CdZnSSe (P3m1) by GW (G0W0 from PBE) => calculated bandgap 1.9 eV [experimental value: Cd0.5Zn0.5S0.5Se0.5 (wurtzite, P63mc): band gap = 2.45 eV (film, 300 K, optical transmission)]
ordered In0.5GaAl0.5O3 (#146), ordering with R3 symmetry, 46% of pairs unlike by PBE0@PBE => calculated bandgap 4.4 eV
Be4La2YScO10 (#1), under uniaxial strain of -3% in the [001] direction by hybrid DFT (HSE06) => calculated bandgap 6.1 eV
ordered KCl0.5Br0.5 (#123), 4.5 GPa by GW (G0W0 from PBE) => calculated bandgap 7.7 eV
CaMgNH (#109) by PBE0@PBE => calculated bandgap 3.4 eV
ordered Ge0.5Sn0.5O (#99) by DFT-LDA => calculated bandgap 0.7 eV
ordered Mg0.75Zn0.25O (#12), +1.5% (001) biaxial strain by GW (G0W0 from PBE) => calculated bandgap 4.9 eV
NiSi2 (Fm-3m), -2.25% uniaxial strain along [110] by DFT (r2SCAN) => calculated bandgap 0.0 eV